- wurtzite-derived N3PZn2, -2% biaxial strain in the (010) plane: r2SCAN unit-cell edge length a 9.143 Å, unit-cell parameter b 5.533 Å, lattice parameter c 4.833 Å, mass per unit volume 5.537 g/cm^3, mean NN distance 1.744 Å, shortest N–neighbor distance in the first coordination shell 1.606 Å; vs observed: N3PZn2 (Cmc21): a = 9.378, b = 5.477, c = 4.924 Å (powder X-ray diffraction, on the paper's own axes)
- ordered Rb0.5Na0.5AuSe0.5S0.5 in Amm2: HSE06 unit-cell edge length a 6.238 Å, unit-cell parameter b 6.428 Å, lattice parameter c 9.131 Å, mass per unit volume 5.564 g/cm^3, mean NN distance 2.625 Å, average nearest-neighbor distance around Na (CN = 13) 3.716 Å
- ordered Cd0.8Zn0.2Se0.2Te0.8 in I-4m2, -0.75% biaxial strain in the (001) plane: HSE06 unit-cell edge length a 4.484 Å, lattice parameter c 32.36 Å, mass per unit volume 5.639 g/cm^3, mean NN distance 2.738 Å, shortest Cd–neighbor distance in the first coordination shell 2.687 Å, longest Cd bond length in the first coordination shell 2.825 Å
- AlGa2P2Sb in Cm: HSE06 unit-cell edge length a 13.35 Å, unit-cell parameter b 4.019 Å, lattice parameter c 5.687 Å, mass per unit volume 4.217 g/cm^3, mean NN distance 2.411 Å, average nearest-neighbor distance around Al (CN = 4) 2.457 Å
- ordered Sc0.5Al0.5N in P-4m2, at 1.5 GPa: PBEsol unit-cell edge length a 3.244 Å, lattice parameter c 4.636 Å, mass per unit volume 3.401 g/cm^3, mean NN distance 1.961 Å, shortest Al–neighbor distance in the first coordination shell 1.927 Å, longest Al bond length in the first coordination shell 1.927 Å
- AuInZr4 in P2/m: r2SCAN unit-cell edge length a 4.359 Å, unit-cell parameter b 4.365 Å, lattice parameter c 7.150 Å, mass per unit volume 8.674 g/cm^3, mean NN distance 3.083 Å, average nearest-neighbor distance around Au (CN = 12) 3.112 Å
- tungsten(VI) oxide (WO3) in Pm-3m, +3.6% biaxial strain in the (111) plane: HSE06 unit-cell edge length a 3.824 Å, mass per unit volume 6.912 g/cm^3, mean NN distance 1.912 Å, shortest W–neighbor distance in the first coordination shell 1.912 Å, longest W bond length in the first coordination shell 1.912 Å, out-of-plane strain normal to (111) -4.104 %; vs observed: unstrained WO3 (P21/c): density = 7.27 g/cm³; unstrained WO3 (Pm-3m): a = 3.772 Å (powder)
- AgZn2Zr3 in P4/mmm, +1.6% biaxial strain in the (001) plane: r2SCAN unit-cell edge length a 3.337 Å, lattice parameter c 10.28 Å, mass per unit volume 7.434 g/cm^3, mean NN distance 2.895 Å, shortest Ag–neighbor distance in the first coordination shell 2.984 Å, longest Ag bond length in the first coordination shell 3.468 Å
- Heusler InPd2Zr: r2SCAN unit-cell edge length a 6.581 Å, mass per unit volume 9.764 g/cm^3, mean NN distance 2.849 Å; vs observed: a = 6.553 Å (polycrystal, powder X-ray diffraction)
- Li2Na2O4Sn in C2/m: r2SCAN unit-cell edge length a 10.94 Å, unit-cell parameter b 3.186 Å, lattice parameter c 7.719 Å, mass per unit volume 3.801 g/cm^3, mean NN distance 2.037 Å, β angle of the conventional unit cell 128.0 °
- Ca2Nb2O7 in C2/m: PBEsol unit-cell edge length a 6.735 Å, unit-cell parameter b 9.645 Å, lattice parameter c 5.466 Å, mass per unit volume 3.601 g/cm^3, mean NN distance 1.935 Å, β angle of the conventional unit cell 100.9 °; vs observed: Ca2Nb2O7 (phase not stated): density = 4.496 g/cm³ (from XRD lattice parameters)
- ε-iron monosilicide in P213: r2SCAN unit-cell edge length a 4.405 Å, mass per unit volume 6.524 g/cm^3, mean NN distance 2.257 Å, shortest Fe–neighbor distance in the first coordination shell 2.257 Å, longest Fe bond length in the first coordination shell 2.701 Å; vs observed: a = 4.517 Å (B20), density = 6.17 g/cm³
- ordered PbSe0.5Te0.5 in P4/nmm: HSE06 unit-cell edge length a 4.496 Å, lattice parameter c 12.70 Å, mass per unit volume 8.037 g/cm^3, mean NN distance 3.097 Å, shortest Te–neighbor distance in the first coordination shell 3.181 Å, longest Te bond length in the first coordination shell 3.307 Å
- Ta3NbW2Ru2 in Pmm2: r2SCAN unit-cell edge length a 3.190 Å, unit-cell parameter b 6.382 Å, lattice parameter c 6.397 Å, mass per unit volume 15.37 g/cm^3, mean NN distance 2.760 Å
- ordered Cs0.5Rb0.5BrF in I4mm, at 4 GPa: r2SCAN unit-cell edge length a 3.955 Å, lattice parameter c 19.37 Å, mass per unit volume 4.562 g/cm^3, mean NN distance 2.516 Å, shortest Br–neighbor distance in the first coordination shell 2.319 Å, longest Br bond length in the first coordination shell 2.626 Å
- Hf2Ge2SeS in P4mm: r2SCAN unit-cell edge length a 3.662 Å, lattice parameter c 8.105 Å, mass per unit volume 9.367 g/cm^3, mean NN distance 2.695 Å
- AlCu in Cmmm: PBEsol unit-cell edge length a 4.968 Å, unit-cell parameter b 8.627 Å, lattice parameter c 4.142 Å, mass per unit volume 5.081 g/cm^3, mean NN distance 2.496 Å, average nearest-neighbor distance around Cu (CN = 10) 2.500 Å; vs observed: AlCu (η, C2/m): density = 5.31 g/cm³
- Ba2BiIrO6 in P-1: PBEsol unit-cell edge length a 5.919 Å, unit-cell parameter b 5.926 Å, lattice parameter c 5.970 Å, mass per unit volume 8.528 g/cm^3, mean NN distance 2.147 Å
- IGZO (InGaZnO4) in R3m, -4.5% uniaxial strain along [11-20]: r2SCAN unit-cell edge length a 3.322 Å, lattice parameter c 26.06 Å, mass per unit volume 6.496 g/cm^3, mean NN distance 1.971 Å, shortest O–neighbor distance in the first coordination shell 1.882 Å, longest O bond length in the first coordination shell 2.214 Å; vs observed: InGaZnO4 (amorphous): density = 5.9 g/cm³ (film, X-ray reflectivity)
- AgCuHgS4Sn in I-4, +2.25% biaxial strain in the (001) plane: r2SCAN unit-cell edge length a 5.866 Å, lattice parameter c 10.77 Å, mass per unit volume 5.546 g/cm^3, mean NN distance 2.387 Å, shortest Sn–neighbor distance in the first coordination shell 2.446 Å, longest Sn bond length in the first coordination shell 2.446 Å
- CHf2Se in R-3m: r2SCAN unit-cell edge length a 3.453 Å, lattice parameter c 18.69 Å, mass per unit volume 11.57 g/cm^3, mean NN distance 2.425 Å
- AlSe2 in P-1: r2SCAN+D3(BJ) unit-cell edge length a 3.832 Å, lattice parameter c 7.724 Å, mass per unit volume 3.950 g/cm^3, mean NN distance 2.359 Å, average nearest-neighbor distance around Al (CN = 4) 2.416 Å
- HInS in P-1: rVV10 unit-cell edge length a 3.938 Å, unit-cell parameter b 3.941 Å, lattice parameter c 10.07 Å, mass per unit volume 3.628 g/cm^3, mean NN distance 1.961 Å, average nearest-neighbor distance around In (CN = 4) 2.633 Å
- Al2InNP2 in Imm2, +1.5% biaxial strain in the (001) plane: r2SCAN unit-cell edge length a 3.826 Å, unit-cell parameter b 11.23 Å, lattice parameter c 5.165 Å, mass per unit volume 3.664 g/cm^3, mean NN distance 2.106 Å, shortest P–neighbor distance in the first coordination shell 2.362 Å